DFT results

We ran r2SCAN on the (001) surface of Hf3GeO8 (space group I-42m) (against: GaAs) and found that its ionization potential (semilocal DFT) is 8.08 eV and its electron affinity χ from a semilocal functional is 2.86 eV. When the (110) surface of Cd2Ta2O7 (space group Fd-3m) is calculated with r2SCAN+rVV10 (remark: a learned potential puts a cut that couldn't be used 0.35 J/m² lower), the ionization potential (semilocal DFT) is 5.27 eV and the electron affinity χ from a semilocal functional is 2.66 eV. We ran r2SCAN on the (110) surface of zinc-blende gallium monoarsenide and found that its ionization potential (semilocal DFT) is 5.12 eV and its electron affinity χ from a semilocal functional is 4.15 eV. Experiment gives it an ionisation energy of 5.47 eV (single crystal, (110) face, cleaved surface, photoelectric yield spectra) and an electron affinity of 4.07 eV (single crystal, (110) face, photoelectric threshold minus gap). We ran r2SCAN+rVV10 on the (001) surface of K2NiF4-type Ba2ZrO4 and found that its ionization potential (semilocal DFT) is 4.01 eV and its electron affinity χ from a semilocal functional is 0.40 eV. We ran r2SCAN on the (110) surface of thortveitite-type scandium digermanate (space group #12) (atoms: as cut) and found that its ionization potential (semilocal DFT) is 7.75 eV and its electron affinity χ from a semilocal functional is 2.68 eV. We ran r2SCAN+rVV10 on the (010) surface of orthorhombic CaTiO3 (space group Pnma) (against: Si) (remark: from the mean of two faces 2.5 eV apart) and found that its ionization potential (semilocal DFT) is 5.74 eV and its electron affinity χ from a semilocal functional is 2.91 eV. We ran r2SCAN+rVV10 on the (100) surface of TlSnBr2F (space group #44) and found that its ionization potential (semilocal DFT) is 6.08 eV and its electron affinity χ from a semilocal functional is 2.89 eV. When the (010) surface of CsSbCl4 (space group #13) is calculated with r2SCAN+rVV10, the ionization potential (semilocal DFT) is 6.62 eV and the electron affinity χ from a semilocal functional is 2.97 eV. When the (102) surface of defect chalcopyrite zinc selenogallate (atoms: as cut) is calculated with r2SCAN+rVV10, the ionization potential (semilocal DFT) is 5.73 eV and the electron affinity χ from a semilocal functional is 3.68 eV. We ran r2SCAN+rVV10 on the (0001) surface of Tl2Mg(CO3)2 (space group R-3m) (remark: the crystal distorts in a learned potential) and found that its ionization potential (semilocal DFT) is 5.14 eV and its electron affinity χ from a semilocal functional is 1.48 eV. We ran r2SCAN+rVV10 on the (100) surface of CdInSbTe (space group #25) and found that its ionization potential (semilocal DFT) is 4.87 eV and its electron affinity χ from a semilocal functional is 4.54 eV. We ran r2SCAN+D3 on the (131) surface of Bi2TeO6 (space group #64) (remark: the crystal distorts in a learned potential) and found that its ionization potential (semilocal DFT) is 6.95 eV and its electron affinity χ from a semilocal functional is 4.87 eV. When the (010) surface of Ag2CdSiS4 (space group #7) is calculated with r2SCAN+rVV10, the ionization potential (semilocal DFT) is 6.18 eV and the electron affinity χ from a semilocal functional is 4.32 eV. When the (110) surface of zinc-blende CdTe (space group F-43m) (against: water) is calculated with r2SCAN+rVV10, the ionization potential (semilocal DFT) is 5.53 eV and the electron affinity χ from a semilocal functional is 4.41 eV. In the lab, it shows an ionisation energy of 5.78 eV ((110) face). In the lab, CdTe (F-43m) shows an electron affinity of 4.5 eV (300 K). We ran r2SCAN+rVV10 on the (100) surface of SrGeSe2 (space group P21/c) and found that its ionization potential (semilocal DFT) is 6.39 eV and its electron affinity χ from a semilocal functional is 4.54 eV. When the (010) surface of orthorhombic lanthanum scandium oxide (space group #62) (against: InP) is calculated with r2SCAN+rVV10, the ionization potential (semilocal DFT) is 4.62 eV and the electron affinity χ from a semilocal functional is 0.12 eV. We ran r2SCAN+rVV10 on the (100) surface of RbErHgTe3 (space group #63) (remark: a learned potential puts a cut that couldn't be used 0.06 J/m² lower; 4f levels left out) and found that its ionization potential (semilocal DFT) is 4.38 eV and its electron affinity χ from a semilocal functional is 3.18 eV. We ran r2SCAN+rVV10 on the (010) surface of Ca5In2Sb6 (space group #55) (against: water) and found that its ionization potential (semilocal DFT) is 3.05 eV and its electron affinity χ from a semilocal functional is 2.73 eV. We ran r2SCAN+rVV10 on the (011) surface of MgTeO4 (space group #14) and found that its ionization potential (semilocal DFT) is 8.28 eV and its electron affinity χ from a semilocal functional is 5.82 eV. When the (010) surface of Ba2ZnSi2O7 (space group #15) (atoms: as cut) is calculated with r2SCAN+rVV10, the ionization potential (semilocal DFT) is 2.50 eV and the electron affinity χ from a semilocal functional is -2.26 eV. We ran r2SCAN+rVV10 on the (10-11) surface of CaAg2Se2 (space group P-3m1) (atoms: as cut) and found that its ionization potential (semilocal DFT) is 4.20 eV and its electron affinity χ from a semilocal functional is 3.19 eV. We ran r2SCAN+rVV10 on the (110) surface of K2HgSnSe4 (space group #121) (atoms: as cut) and found that its ionization potential (semilocal DFT) is 3.08 eV and its electron affinity χ from a semilocal functional is 1.14 eV. When the (001) surface of MgSnO3 (space group Cmcm) (atoms: as cut) is calculated with r2SCAN+rVV10 (remark: from the mean of two faces 1.9 eV apart), the ionization potential (semilocal DFT) is 5.85 eV and the electron affinity χ from a semilocal functional is 3.01 eV. When the (100) surface of Ba(SeCN)2 (space group #15) is calculated with r2SCAN, the ionization potential (semilocal DFT) is 6.45 eV and the electron affinity χ from a semilocal functional is 2.54 eV. We ran r2SCAN+rVV10 on the (110) surface of Cd3BeS4 (space group #215) and found that its ionization potential (semilocal DFT) is 6.40 eV and its electron affinity χ from a semilocal functional is 4.24 eV. When the (110) surface of ordered CuIn0.5Al0.5Se2 (space group #82) is calculated with r2SCAN, the ionization potential (semilocal DFT) is 5.21 eV and the electron affinity χ from a semilocal functional is 4.39 eV. We ran r2SCAN+rVV10 on the (110) surface of Zn3BeSe4 (space group #121) (against: TiO2) and found that its ionization potential (semilocal DFT) is 5.99 eV and its electron affinity χ from a semilocal functional is 3.43 eV. We ran r2SCAN+rVV10 on the (110) surface of Rb2MgO2 (space group #72) and found that its ionization potential (semilocal DFT) is 1.58 eV and its electron affinity χ from a semilocal functional is -1.65 eV. We ran r2SCAN+rVV10 on the (10-10) surface of SrZnOSe (space group #186) (atoms: as cut, against: water) and found that its ionization potential (semilocal DFT) is 5.05 eV and its electron affinity χ from a semilocal functional is 2.40 eV. When the (100) surface of Cu2HgIn2S5 (space group #20) is calculated with r2SCAN+rVV10, the ionization potential (semilocal DFT) is 4.71 eV and the electron affinity χ from a semilocal functional is 4.41 eV. When the (010) surface of CoNbO4 (space group C2/m) (atoms: as cut) is calculated with r2SCAN+rVV10, the ionization potential (semilocal DFT) is 5.10 eV and the electron affinity χ from a semilocal functional is 3.94 eV. When the (110) surface of CuInGeS4 (space group #82) is calculated with r2SCAN+rVV10 (remark: about 0.5 eV more on a face of like energy; a learned potential puts a cut that couldn't be used 0.10 J/m² lower), the ionization potential (semilocal DFT) is 5.66 eV and the electron affinity χ from a semilocal functional is 3.99 eV.